Calculated properties

| formula | space group | system | theory | remark | result | measured |
|---|---|---|---|---|---|---|
| bunsenite (NiO) | - | - | r²SCAN+U | - | bulk modulus 213 GPa | bulk modulus 170.4 GPa (rhombohedrally distorted rock salt, single crystal, single-crystal x-ray diffraction under pressure) |
| CuZn(OH)2F2 | Fdd2 | - | HSE06 | - | calculated band gap 3.91 eV | - |
| B2BeIr5Sc2 | P4/mbm | - | PBE | - | magnetic moment 0.00 μB/atom | - |
| BaInLiSb2 | I-4m2 | start: r²SCAN | G0W0@r²SCAN | - | least direct gap by G0W0 from r2SCAN 0.69 eV; excess of the least direct gap over the band gap by G0W0 from r2SCAN 0.09 eV | - |
| CuTe2Y | P3m1 | - | r²SCAN | - | volume 28.2 Å³/atom | - |
| CuMn2O4 | Imma | - | r²SCAN | - | size of the spin polarisation at Fermi level 100 % | - |
| AsCuMnS | Cmcm | - | r²SCAN | - | largest atomic moment 3.99 μB; magnetisation 0.00 T; lead of parallel spins over the best other order -105 meV per magnetic atom | - |
| ErLiRh2 | Fm-3m | compare: mixture | PBE | 4f levels left out | volume in PBE 16.20 Å³ per atom; formation energy in PBE -0.523 eV per atom | - |
| S10Sn2Te2Zr5 | Cm | - | r²SCAN+rVV10 | - | calculated band gap 0.63 eV | - |
| BSi2Te6Tl | P1 | - | HSEsol | - | magnetic moment 0.00 μB/atom | - |
| Ag3Cs3P2 | R-3m | - | HSE06 with spin-orbit coupling | - | calculated band gap 2.11 eV | - |
| Cs2Pd3S4 | Fmmm | - | r²SCAN+rVV10 | - | volume 25.9 Å³/atom | Cs2Pd3S4 (C2/m): volume 25.94 Å³/atom (diffraction) |
| Bi4Sm2Zn | P-4m2 | - | r²SCAN+rVV10 | - | volume 28.7 Å³/atom | - |
| CrCs2I4 | P-1 | - | r²SCAN+rVV10 | - | magnetic moment 0.00 μB/atom | - |
| Fe3Li5O8 | F222 | - | r²SCAN+U | - | states at Fermi level 0.079 per eV per atom | - |
| AlH4InRb2 | Pmma | - | r²SCAN | - | electronic permittivity by r2SCAN 5.14 | - |
| NaPSr | P-62m | gap: HSE06, wavelength: 589, thickness: 500 | r²SCAN with independent particles and HSE06's gap, where absorption reaches 1 per μm | - | photon energy at which absorption reaches 1 per μm 2.04 eV | - |
| Fe2O5P | P4122 | - | r²SCAN+U | - | largest atomic moment 3.91 μB; magnetisation 0.00 T; lead of parallel spins over the best other order -54 meV per magnetic atom | Fe2O5P (Pnma): ordered moment 4.22 μB (for Fe, the larger of two iron sites, at 12.1 K) |
| β-Li3N | P63/mmc | - | PBE | - | density 1.67 g/cm³; energy above competing phases 18 meV/atom; cohesive energy 2.89 eV/atom | Li3N (phase not stated): density 1.27 g/cm³ (hexagonal) |
| RhRuV2 | Pmmm | - | r²SCAN | - | volume 13.5 Å³/atom | - |
| MgSb2Sr2 | Ibam | - | PBE | - | magnetic moment 0.00 μB/atom | - |
| Al2CoFe2Mn2 | I4/mmm | - | r²SCAN | - | formation energy -0.18 eV/atom | - |
| K2PdSe2 | Immm | - | PBE | - | magnetic moment 0.00 μB/atom | - |
| Be3Ni2Sc | P6/mmm | - | r²SCAN | - | density 4.71 g/cm³; energy above competing phases -29 meV/atom; cohesive energy 4.53 eV/atom; states at Fermi level 0.49 per eV per atom | - |
| CoCs2O3 | Cmcm | - | r²SCAN+rVV10 | - | density 4.75 g/cm³; energy above competing phases 25 meV/atom; cohesive energy 4.01 eV/atom | - |
| As2Li2Sr | I4/mmm | - | HSE06 with spin-orbit coupling | - | calculated band gap 0.22 eV | - |
| AsBiCoO5 | P-1 | - | r²SCAN+U | - | volume 13.4 Å³/atom | - |
| Ge2O6Si | Pmc21 | - | r²SCAN+rVV10 | - | bulk modulus 84 GPa | - |
| CsCuZrTe3 | P2/m | - | HSE06 | - | calculated band gap 0.00 eV | - |
| EuLaNO | P4/mmm | - | r²SCAN | - | formation energy -2.28 eV/atom | - |
| Ni3Rb2S4 | Fmmm | - | PBE | - | volume 23.4 Å³/atom | - |
| CoK2O3 | Cmcm | - | HSE06 | - | formation energy -1.28 eV/atom | - |